Simulation summary

Ir2CoAl4 in R-3m / r2SCAN+rVV10 / average DOS within approximately ±0.2 eV of the Fermi level: 0.512 states/eV per atom
Ti$_2$AlN MAX phase, niobium substitutional on titanium ($\mathrm{Nb_{Ti}}$), 1 of 16 replaced / GGA-PBEsol / average DOS within approximately ±0.4 eV of the Fermi level: 0.432 states/eV per atom
orthorhombic Ta$_5$Mn in Cmmm / mBEEF (remark: doubtful: it includes the strain energy of another functional's geometry) / enthalpy of formation: 0.04 eV atom⁻¹
W2Se3Te in Pm, sheet, 1 layer / r2SCAN+D3(BJ) / energy of cleavage: 0.39 J m⁻²
tetragonal MgRu$_2$Ge$_2$ in P4/mbm, neutral magnesium-on-germanium antisite ($\mathrm{Mg_{Ge}}$), 30-atom supercell / GGA-PBEsol / average DOS within approximately ±0.4 eV of the Fermi level: 0.401 states/eV per atom
cubic MgHfNiZn(110) surface in F-43m, 11.1 Å thin film / GGA-PBEsol / specific surface energy: 1.66 J m⁻²
triclinic Pb$_7$S$_5$Se$_2$ in P-1 / SevenNet-l3i5 (machine-learned potential) / volume: 27.9 Å3/atom
orthorhombic PtAu$_3$ in Pmm2, palladium substitutional on gold ($\mathrm{Pd_{Au}}$) (site 1 of 3), 1 of 24 replaced / optPBE-vdW / average DOS within approximately ±0.4 eV of the Fermi level: 0.490 states/eV per atom
orthorhombic Ti$_3$W$_4$(100) surface in Fmm2, 7.9 Å thin film / HSE / work function Φ: 3.75 eV
trigonal titanium(IV) sulfide in P-3m1, magnesium substitutional on titanium ($\mathrm{Mg_{Ti}}$), 1 of 9 replaced / HSE06+D3(BJ) / average DOS within approximately ±0.4 eV of the Fermi level: 0.256 states/eV per atom
tetragonal LiO$_2$Cl in P4$_2$/ncm, 2D sheet, 3L / HSE12s / valence band maximum below the vacuum level: 5.99 eV
monoclinic Sb$_4$O$_5$Br$_2$ in P2$_1$/c, neutral antimony vacancy defect ($\mathrm{Vac_{Sb}}$) (3-fold site), 44-atom supercell / DD-PBE0 / computed maximum gap around the Fermi energy: 1.375 eV / computed HOMO-LUMO energy gap ΔE$_{HL}$: 1.163 eV / net spin magnetisation per cell: 1 Bohr magnetons / highest spin moment of any atom: 0.186 Bohr magnetons [experimental value: undoped Sb4O5Br2 (P21/c): band gap 3.4 eV (powder, UV-vis absorption edge)]
orthorhombic gallium(II) sulfide(100) surface in Pnnm, 10.4 Å thin film / AM05 / electron affinity (EA): 3.94 eV
tetragonal Mg$_2$LaSi$_2$ in P4/mmm, neutral silicon self-interstitial ($\mathrm{Si_{i}}$), 40-atom supercell / r²SCAN / average DOS within approximately ±0.4 eV of the Fermi level: 0.317 states/eV per atom
CdPbAsSb in Cc / SG4 / average DOS within approximately ±0.4 eV of the Fermi level: 0.167 states/eV per atom
orthorhombic Hf$_2$CrN$_3$(001) surface in Immm, 18.4 Å thin film / HSE / work function Φ: 3.77 eV
orthorhombic SrNiAl$_2$ in Cmcm / r2SCAN+rVV10 / average DOS within approximately ±0.2 eV of the Fermi level: 0.463 states/eV per atom
Rb2ScInCl6 in R-3, neutral Cl vacancy, 30-atom cell / LDA / computed maximum gap around the Fermi energy: 2.500 eV / computed HOMO-LUMO energy gap ΔE$_{HL}$: 0.327 eV
monoclinic In$_3$GaTe$_3$S in Cm, neutral sulfur-on-indium antisite ($\mathrm{S_{In}}$) (4-fold site), 32-atom supercell, referenced to the pure elements / HSE (remark: doubtful: it includes the strain energy of another functional's geometry) / E$_{form}$: 2.60 eV
Ta3NbV2C3 in Cm, neutral C vacancy (next to 2 Nb, 3 Ta and 1 V), 27-atom cell / HSE / average DOS within approximately ±0.4 eV of the Fermi level: 0.346 states/eV per atom
orthorhombic V$_2$WSi$_6$ in C222, neutral tungsten-on-vanadium antisite ($\mathrm{W_{V}}$), 36-atom supercell, referenced to the pure elements / HSE (remark: doubtful: it includes the strain energy of another functional's geometry) / E$_{form}$: 0.64 eV
delafossite PdCoO$_2$ in R-3m, gold substitutional on cobalt ($\mathrm{Au_{Co}}$), 1 of 7 replaced / optB88-vdW / average DOS within approximately ±0.4 eV of the Fermi level: 0.468 states/eV per atom
monoclinic La$_2$C$_2$N$_4$ClF in Pm / GGA-PBEsol / compression modulus: 80 GPa
tetragonal ordered Sr$_{0.5}$Ca$_{1.5}$Zn in P4mm / r²SCAN / unit cell dimension a: 3.748 angstrom / c: 13.59 angstrom
monoclinic In$_2$GaSb$_3$ in C2/m / PET-OMAD-S (machine-learned potential) (remark: without LO-TO splitting) / highest Γ-point phonon frequency: 149 1/cm
trigonal Li$_3$NdBi$_2$(10-10) surface in P-3m1, 8.1 Å thin film / PBEsol+SOC / magnetic moment: 0.54 Bohr magnetons per atom
orthorhombic CdHgOSe(100) surface in Pca2$_1$, 10.0 Å thin film / HSE / valence band maximum below the vacuum level: 5.95 eV
trigonal BaMgAu$_2$Zn$_2$(10-10) surface in P-3m1, 15.6 Å thin film / HISS / average DOS within approximately ±0.2 eV of the Fermi level: 0.374 states/eV per atom
monoclinic CrCo$_2$ in P2$_1$/m / MACE-MPA-0 (machine-learned potential) / volume: 10.6 Å3/atom
Sr3V2O8 in R-3m / HSE / computed maximum gap around the Fermi energy: 5.377 eV / computed HOMO-LUMO energy gap ΔE$_{HL}$: 5.377 eV [experimental value: optical gap 3.85 eV (rhombohedral, fundamental absorption boundary, optical absorption)]
orthorhombic IrNiRhAl$_4$ in Amm2 / HSE12s / volume: 14.1 Å3/atom
Laves phase RbBi$_2$, neutral rubidium vacancy defect ($\mathrm{Vac_{Rb}}$), 24-atom supercell / GGA-PBEsol (remark: doubtful: the k-mesh, or the interpolation on it, may be too coarse) / average DOS within approximately ±0.4 eV of the Fermi level: 0.303 states/eV per atom